Computed values

Formula & Symmetry & System & Functional & Remark & Result & experiment \\
\hline
PtS & P4₂/mmc & - & DFT-r2SCAN & - & unit cell dimension a 3.496 Å; unit-cell parameter c 6.111 Å & a = 3.469, c = 6.109 Å (tetragonal, B17) \\
TiSnSSe3 & P3m1 & neutral Se-on-S antisite, 24-atom cell, from the pure elements & PBE+D3(BJ) & - & E_f 0.4 eV & - \\
CaPbTe2 & - & (11-20) film, about 9 Å thick ({110} on the underlying cubic axes), with Se for the outermost Te & DFT-PBE & - & theoretical band-gap energy 1.5 eV & - \\
CdI2-type FeI₂ & - & - & rev-vdW-DF2 & - & volume 30 Å³ per atom & - \\
4H hexagonal Ag & - & (0001) surface plane, 4.8 Å thin film & DFT-PBE & - & surface energy σ 0.7 J/m2 & Ag (Fm-3m): mean surface energy 1.13 J/m² \\
Ta₂O₅ & Cmmm & (010) surface plane, 12.9 Å thin film & PBE0@PBE & - & theoretical E_g^dir 4.501 eV & bulk Ta2O5 (Amm2): band gap 4.0 eV (powder, diffuse reflectance) \\
LaB₆ & Pm3̄m & (110) surface plane, 11.7 Å thin film & r2SCAN+D3(BJ) & doubtful: it includes the strain energy of another functional's geometry & surface energy σ 3.2 J/m2 & - \\
RbFeCl₃ & P6₃/mmc & - & DFT (LDA) & - & theoretical band-gap energy 0.0 eV & - \\
GeSc₂SeTe₃ & Imm2 & - & DFT-PBE & - & volume 28 Å³ per atom & - \\
MgZrInC & P6̄m2 & B substituting for C, 1 of 8 replaced & r2SCAN+rVV10 & - & DOS near E_F (about ±0.4 eV) 0.298 states/eV per atom & - \\
FeSi-type RhSn & - & - & DFT-PBEsol & doubtful: it includes the strain energy of another functional's geometry & ΔH_f -0.5 eV atom⁻¹ & - \\
Si₄SnGe₃ & P4̄3m & - & GFN1-xTB (tight binding) & - & G_H 34.06 GPa; isotropic Young's modulus in the Voigt–Reuss–Hill (VRH) scheme 89.00 GPa; mixing energy relative to SiSn and SiGe in the F4̄3m structure -83.20 meV per atom; Hill-averaged Poisson ratio 0.306; H_V (empirical estimate) 5.143 GPa; polycrystalline longitudinal sound velocity 5.605 km/s & - \\
LiAgF₂ & Pmn2₁ & (110) surface plane, 8.5 Å thin film & SCAN & - & conduction band minimum below the vacuum level 4.7 eV & - \\
fcc Ac & - & - & r2SCAN+D3(BJ)-ATM & - & DOS near E_F (about ±0.2 eV) 1.851 states/eV per atom & - \\
CuGaAl₄O₈ & F4̄3m & neutral O vacancy defect (next to 3 Al and 1 Ga), 28-atom simulation cell & vdW-DF-cx & - & DOS near E_F (about ±0.4 eV) 0.050 states/eV per atom & - \\
alpha-Ga & - & (100) surface plane, 9.1 Å thin film & DFT-PBEsol & - & theoretical band-gap energy 0.0 eV & bulk Ga (Cmce): band gap 0 eV (a metal, no gap) \\
In₅N₄As & Imm2 & (100) surface plane, 5.5 Å thin film & DFT-r2SCAN & doubtful: it includes the strain energy of another functional's geometry & surface energy σ 1.1 J/m2 & - \\
zinc-blende InSb & F-43m & - & DFT-PBE & doubtful & highest Γ-point phonon frequency of the simulation cell 161.1 cm^-1 & - \\
Mg₂PCl & P6̄m2 & (112̄0) surface plane, 9.0 Å thin film & DFT-PBE & - & conduction band minimum below the vacuum level 3.2 eV & - \\
Pb₇S₆Se & C2/m & (100) surface plane, 8.6 Å thin film & DFT-r2SCAN & - & conduction band minimum below the vacuum level 3.8 eV & - \\
In5GaP6 & Pm & - & DFT (LDA) & - & unit cell dimension a 7.049 Å; unit-cell parameter b 4.065 Å; unit-cell parameter c 9.959 Å & - \\
Co2NiSi6 & Immm & (001) surface, 11.2 Å film & DFT (LDA) & - & work function φ 5.2 eV & - \\
Hg2TeSe & P-4m2 & - & DFT-PBEsol & doubtful & G_H 11.90 GPa; isotropic Young's modulus in the Voigt–Reuss–Hill (VRH) scheme 32.86 GPa; Hill-averaged Poisson ratio 0.381; polycrystalline longitudinal sound velocity 2.793 km/s; polycrystalline transverse sound velocity 1.224 km/s; Debye temperature from elastic wave velocities 129.9 K & - \\
Ni3Ti-type HfPd₃ & - & (0001) surface plane, 16.3 Å thin film & DFT-PBE & - & surface energy σ 1.5 J/m2 & - \\